HSE06+D3 run on Te2Se, two-dimensional (2D) nanosheet, bilayer, parallel stacking, Te over Se (remark: doubtful) finished: electron affinity χ = 5.29 eV
GGA-PBEsol run on ordered Pd3Se0.5S0.5 (Amm2), 1:1 superlattice finished: cell volume per atom = 15.6 Å³ per atom
v2-sregTM run on intermetallic FeNiAu2 (P4mm) finished: total magnetic moment per atom = 0.89 μB/atom
TM run on strontium nickel ruthenium silicide (SrNiRuSi2) (I-4m2) finished: density of states within about 0.4 eV of the Fermi energy = 0.431 states/eV per atom
HSE run on SnPb2MgSe2S2 (Cm), 1:1 superlattice finished: cell volume per atom = 25.2 Å³ per atom
r2SCAN+D4 run on indium sulfide (InS) (Pnnm) finished: electron effective mass = 0.31 mₑ; vs lab value: electron mass 0.4 m_e (orthorhombic)
v2-sregTM run on intermetallic IrPtAl2 (Fm-3m), 1:1 superlattice finished: density of states within about 0.4 eV of the Fermi energy = 0.533 states/eV per atom
MVS run on intermetallic Ta4Nb2Mo3W3 (R-3m), 2:2 superlattice finished: density of states within about 0.4 eV of the Fermi energy = 0.573 states/eV per atom
HISS run on PtPdNiGa (Pmmm) finished: cell volume per atom = 13.9 Å³ per atom
PET-MAD-S 1.6 (machine-learned potential) run on ordered Sc2ZnSe0.5S0.5 (C2/m), 2:2 superlattice finished: B_0 = 77 GPa
r²SCAN run on ordered Sr0.5Ca0.5Mg2InO (P4/mmm), 2:2 superlattice finished: crystal density = 4.130 g cm⁻³, mean nearest-neighbor separation = 2.464 Å, a = 4.476 Å, c-axis length = 19.52 Å, Ca–neighbour distance averaged over the 2 closest atoms = 2.357 Å, Sr–neighbour distance averaged over the 2 closest atoms = 2.525 Å
GGA-PBEsol run on cubic antiperovskite SnCa3O finished: cell volume per atom = 21.9 Å³ per atom; vs lab value: volume 22.59 Å³/atom (diffraction)